Simulation summary

When Pd incorporated on the Sc sublattice in thortveitite (O7Sc2Si2) (25% Pd substitution) is calculated with PBEsol+SOC, the theoretical widest band gap in the vicinity of the Fermi level is 2.024 eV and the theoretical occupied-unoccupied gap is 0.228 eV.
We ran HSE06 on Rb substituting for K in KICl2 in P63/mmc (1 in 8) and found that its theoretical widest band gap in the vicinity of the Fermi level is 3.225 eV and its theoretical occupied-unoccupied gap is 3.225 eV.
Experimentally, As2CdSi (I-42d) has a band gap of 1.6 eV. When chalcopyrite As2CdSi in I-42d is calculated with M06-HF, the theoretical widest band gap in the vicinity of the Fermi level is 5.641 eV and the theoretical occupied-unoccupied gap is 5.641 eV.
We ran optB86b-vdW on orthorhombic S2Si in Ibam and found that its theoretical widest band gap in the vicinity of the Fermi level is 2.714 eV and its theoretical occupied-unoccupied gap is 2.714 eV.
When Hf incorporated on the In sublattice in MgInAlTe4 (magnesium indium aluminum telluride) in I-4 (substitution level 1/5) is calculated with RS-DDH, the theoretical widest band gap in the vicinity of the Fermi level is 1.498 eV, the theoretical occupied-unoccupied gap is 0.769 eV, the total spin moment per cell is 1 μB and the largest atomic spin magnetic moment is 0.595 μB.
When Mg incorporated on the Ag sublattice (5-fold site) in Ag2Cr2O7 (silver chromium oxide) in P-1 (substitution level 1/8) is calculated with HSE06 (remark: doubtful), the theoretical widest band gap in the vicinity of the Fermi level is 1.543 eV.
Measurements on CdSe (F-43m) find a band gap of 1.7 eV (sphalerite, 300 K, direct). When zinc-blende CdSe is calculated with sX-LDA, the theoretical widest band gap in the vicinity of the Fermi level is 1.229 eV and the theoretical occupied-unoccupied gap is 1.229 eV.
We ran HSE06 on Bi incorporated on the Sb sublattice (site 3 of 3) in Al4As3In2Sb3 in P3m1 (substitution level 1/12) and found that its theoretical widest band gap in the vicinity of the Fermi level is 0.248 eV and its theoretical occupied-unoccupied gap is 0.248 eV.
When Te substituting for Se (site 3 of 4) in SnGeSe4 in P1 (1 in 24) is calculated with DD-RSH-CAM, the theoretical widest band gap in the vicinity of the Fermi level is 2.519 eV and the theoretical occupied-unoccupied gap is 2.519 eV.
In the lab, undoped MgSe (zinc blende, F-43m) shows a band gap of 4.05 eV (300 K). When Si incorporated on the Se sublattice in B4 MgSe (substitution level 1/36) is calculated with r2SCAN+rVV10, the theoretical widest band gap in the vicinity of the Fermi level is 1.079 eV and the theoretical occupied-unoccupied gap is 0.000 eV.
We ran GAM on BrCl2NbO in C2 and found that its theoretical widest band gap in the vicinity of the Fermi level is 2.123 eV and its theoretical occupied-unoccupied gap is 2.123 eV.
We ran RS-DDH on NaAgF4 (sodium silver fluoride) in Fmmm (remark: doubtful) and found that its theoretical widest band gap in the vicinity of the Fermi level is 4.974 eV.
We ran HSE06 on Cr2H4K2MgO10 in P-1 and found that its theoretical widest band gap in the vicinity of the Fermi level is 4.436 eV and its theoretical occupied-unoccupied gap is 4.436 eV.
When GaAl6N7 (gallium aluminum nitride) in Imm2 is calculated with HSE06, the theoretical widest band gap in the vicinity of the Fermi level is 4.350 eV and the theoretical occupied-unoccupied gap is 4.350 eV.
When Ba incorporated on the Cs sublattice (5-fold site) in Cs3MnO3 (cesium manganese oxide) in P1 (substitution level 1/12) is calculated with HSE06, the theoretical widest band gap in the vicinity of the Fermi level is 1.982 eV, the theoretical occupied-unoccupied gap is 0.600 eV, the total spin moment per cell is 1 μB and the largest atomic spin magnetic moment is 3.344 μB.
When neutral F in an interstitial position in Mg3CdZn2Se6 (magnesium cadmium zinc selenide) in Cm (supercell of 36 atoms) is calculated with HSE06, the theoretical widest band gap in the vicinity of the Fermi level is 2.542 eV and the theoretical occupied-unoccupied gap is 0.000 eV.